First-principles data

compound	symmetry	case	functional	remark	result	observed
Ca10Ge16B6O51	#32	geometry: r2SCAN	G0W0@r²SCAN	-	theoretical direct band gap 6.20 eV	-
BaTm2ZnO5	#62	-	r²SCAN0	of the electrons alone, at long wavelengths	refr. index 1.94; linear birefringence 0.0113	-
α-dimanganese silicate	-	-	HSE06	-	Debye temperature 521 K	Debye temperature = 533 K (single crystal, from elastic constants, mean sound speed from measured single-crystal elastic constants)
HoIr	#221	-	BEEF-vdW	-	V/N 20.0 A^3/atom	volume = 19.36 Å³/atom (diffraction)